First-principles data

With HSE06@PBE, we obtain for HgPdO$_2$ (mercury palladium oxide) (space group Pmna) (fixed CdPdO$_2$ cell) a calculated VBM–CBM gap of 1.25 eV.
Experimentally, unstrained AlN (wurtzite, P63mc) has a band gap of 6.2 eV (298 K). With GW (G0W0@LDA), we obtain for w-AlN (shear strain of +3.6% between the [0001] and [1$\bar{1}$00] directions) a calculated direct band gap of 5.628 eV.
With GGA-PBE, we obtain for Hf$_2$InC MAX phase a formation enthalpy of -0.73 eV/atom.
Calculations on Sr$_2$TiSnO$_6$ (strontium titanium tin oxide) (space group I4/m) with rigid-ion Morse (force field) (remark: doubtful) yield a mean atomic volume of 12.7 Å3/atom.
Experiment gives unstrained ZnSe (wurtzite, P63mc) a band gap of 2.8 eV (0 K, direct). With mBJ, we obtain for hexagonal ZnSe ([0001] axis strained uniaxially by -0.8%) a calculated VBM–CBM gap of 2.74 eV.
With Tersoff (force field), we obtain for GeSi$_{11}$ (space group Cm) an incompressibility of 96 GPa.
With GLLB-SC, we obtain for SnSiO4 (space group C2) a calculated direct band gap of 5.110 eV.
With PET-OMat-S (machine-learned potential), we obtain for intermetallic CuZr (space group Cmcm) (+3% (100) biaxial strain, out-of-plane dimension fixed) a total energy per atom referenced to zero strain of 24.84 meV per atom and a mean in-plane stress (negative in compression) of 7.238 GPa.
With GGA-PBEsol, we obtain for B2 NiMn (space group Pm$\bar{3}$m) (external pressure of 4 GPa) a density of states at the Fermi level of 0.791 states/eV per atom, a Fermi velocity averaged over the Fermi surface of 3.542 10⁵ m/s, a spin polarisation near the Fermi level of -69.50 % and a highest spin moment of any atom of 3.391 Bohr magnetons.
With SevenNet-0 (machine-learned potential), we obtain for intermetallic IrCu (space group P$\bar{6}$m2) (remark: without LO-TO splitting) a highest Γ-point phonon frequency of 214 cm-1.
Calculations on intermetallic CoAl$_2$ (space group P$\bar{3}$m1) (ferromagnetic (10$\bar{1}$1) sheets with alternating magnetization) with DFT-LDA yield a calculated VBM–CBM gap of 0.00 eV.
In experiments on InSb (F-43m), the volume is 33.98 Å³/atom (diffraction). With GGA-PBEsol, we obtain for wurtzite InSb (space group P63mc) a mean atomic volume of 34.4 Å3/atom.
With GGA-PBEsol, we obtain for CoRu (space group Cmcm) (remark: without LO-TO splitting) a highest Γ-point phonon frequency of 342 cm-1.
Calculations on TiVO4 (space group I-4m2) with SevenNet-l3i5 (machine-learned potential) (remark: without LO-TO splitting) yield a highest Γ-point phonon frequency of 489 cm-1.
With DFT-LDA, we obtain for Au2GeS3 (space group Cc) a mean atomic volume of 20.7 Å3/atom.
Calculations on Sn3SiC4 (space group P-43m) (+1.5% biaxial strain in the (001) plane, other dimensions held) with GGA-PBEsol yield a calculated direct band gap of 1.606 eV.
With GGA-PBE, we obtain for Nb$_4$CN$_3$ (space group P3m1) (-1.5% (0001) biaxial strain) a mean atomic volume of 13.2 Å3/atom.
With rigid-ion Morse (force field), we obtain for Mg$_2$ZnO$_3$ (magnesium zinc oxide) (space group P$\bar{6}$m2) an energy difference ΔE with respect to the P$\bar{3}$m1 ordered configuration of 0.841 meV per atom.
With MACE-MPA-0 (machine-learned potential), we obtain for Ge2ZrNbO6 (space group Amm2) a lowest ω$_{opt}$(Γ) (< 0 if imaginary) of 73.14 cm-1.
Calculations on CdZn$_5$S$_4$Se$_2$ (space group P3m1) (+1.6% [1$\bar{1}$00] uniaxial strain, lateral dimensions fixed) with HSE06@PBE yield a calculated VBM–CBM gap of 2.19 eV.
With SevenNet-l3i5 (machine-learned potential), we obtain for Li$_6$CSe (space group P$\bar{6}$m2) (external pressure of 6 GPa) a mean atomic volume of 12.4 Å3/atom.
Calculations on a sheet of ZrSnSe4 with GGA-PBE (remark: without LO-TO splitting) yield a highest Γ-point phonon frequency of 236 cm-1.
Experiment gives unstrained Si3N4 (P31c) an optical gap of 5.6 eV (powder, diffuse reflectance edge). With GFN1-xTB (tight binding), we obtain for α-Si3N4 (space group P31c) (+2% biaxial strain in the (0001) plane, other dimensions held) a calculated direct band gap of 4.527 eV.
Calculations on cubic PbTiO$_3$ (starting from the Pm-3m structure) with RPBE (remark: doubtful: it includes the strain energy of another functional's geometry) yield a ΔE (vs. P4mm phase) of 37.95 meV per atom.